Simulation summary

When A-type thulium oxyorthosilicate is calculated with B3LYP (remark: 4f levels left out), the calculated smallest direct gap is 6.93 eV. When GaP:Be (N_Be = 1×10¹⁵ cm⁻³, ε = +0.39%) is calculated with effective-mass theory with HSE06 parameters, the root-mean-square radius √⟨r²⟩ is 2.43 nm. We ran r2SCAN+rVV10 on iridium diboride [Pmmn] and found that its V/N is 9 Å^3/atom. When andalusite (Al2O5Si) is calculated with r2SCAN, the V/N is 11 Å^3/atom. In experiments on it, the volume is 10.69 Å³/atom (diffraction). We ran B3LYP-D3(BJ) saddle energies with OrbMol vibrations in transition-state theory and a hole-coating simulation on N,1,1,1-tetramethylgermanamine (150 °C) and found that its log10 of the exposure required for full coverage of the hole, in Pa·s is 4.50 and its log10 of the fractional coverage θ on the less reactive surface is -10.2. We ran r2SCAN+rVV10 on BeSe2Zn [I-42d] and found that its net magnetic moment μ is 0.0 μB/atom. We ran r2SCAN+rVV10 on the (101) surface of BaTiO3 [Pbcm] (remark: perhaps lowered by a distortion) and found that its surface energy σ is 0.8 J m⁻². We ran PBEsol on Mo4P5Tc [P-6m2] and found that its calculated Eg is 0.0 eV. We ran r2SCAN on ordered Cs0.5Rb0.5SnI2.5Cl0.5 [Pmc2_1] and found that its formation energy from the elements is -1.1 eV per atom. We ran r2SCAN on BaPd3 [R-3m] (remark: the magnetic order is undecided) and found that its net magnetic moment μ is 0.1 μB/atom. We ran r2SCAN+rVV10 on BiCa2F [P2_1/c] and found that its net magnetic moment μ is 0.0 μB/atom. We ran r2SCAN on Ga3Mg4Ni8Sb2 [P-3m1] (no spin) and found that its mass density is 6.61 g cm⁻³ and its cohesive energy is 3.65 eV per atom. When Al2Re [I4/mmm] is calculated with r2SCAN, the highest magnetic moment on any atom is 0.49 μ_B, the saturation magnetization is 0.23 T, the Fermi-level spin polarization magnitude is 54 % and the energetic preference for ferromagnetism over the lowest-lying alternative ordering is 29.9 meV per magnetic atom. We ran r2SCAN on half-Heusler BiMgNi [F-43m] and found that its mass density is 8.14 g cm⁻³, its ΔE vs. competing phases is -30 meV/atom, its cohesive energy is 3.09 eV per atom and its density of states at the Fermi level is 0.48 per eV per atom. When UAsTe [I4/mmm] is calculated with r2SCAN, the calculated Eg is 0.0 eV. Measurements on it find a band gap of 0 eV (UGeTe type, metallic, no gap). When CsCl-type LuPd is calculated with PBE, the V/N is 20 Å^3/atom. Measurements on it find a volume of 20.04 Å³/atom (diffraction). We ran PBEsol on 1.25 µm of Al3InP4, doped to 1e15 cm⁻³ and found that its energy relative to the constituent binaries is 8.6 meV/atom. When TiN (B1) with the N-richness parameter set to 1 is calculated with VASP (PBEsol), the avg. workfunction is 3.31 eV, the work-function variation is 911 meV and the average of the surface stress is 4.11 N/m. When Si: the Si(001) surface with 1 Cl, 2 F and 1 H added, structure 4af4e5 is calculated with our DFT code (PBEsol), the energy change from the start is -1.39 eV. When Ba2PdTl [Fm-3m] is calculated with r2SCAN, the formation energy from the elements is -0.4 eV per atom. We ran r2SCAN on Al4LiNO6Ra [P6_3mc] and found that its net magnetic moment μ is 0.0 μB/atom. When GaTh2 [I4/mcm] is calculated with PBE, the net magnetic moment μ is 0.0 μB/atom. When CsN2 [Immm] is calculated with r2SCAN+rVV10, the V/N is 24 Å^3/atom. We ran our DFT code (PBEsol) on HfO2: monoclinic HfO2 with 1 O and 1 H added, in charge state +1, structure fcb99f and found that its energy change from the start is 0.01 eV.